First-principles data

PET-OMAD-S (machine-learned potential) run on wurtzite GaP, (101̄0)-plane biaxial strain: +2.4% finished: average volume per atom = 20.8 A^3/atom [measured: unstrained GaP (F-43m): volume = 20.24 Å³/atom (diffraction)]
Stillinger-Weber (force field) run on rhombohedral HgCd₄SSe₄ (R3m) finished: average volume per atom = 27.2 A^3/atom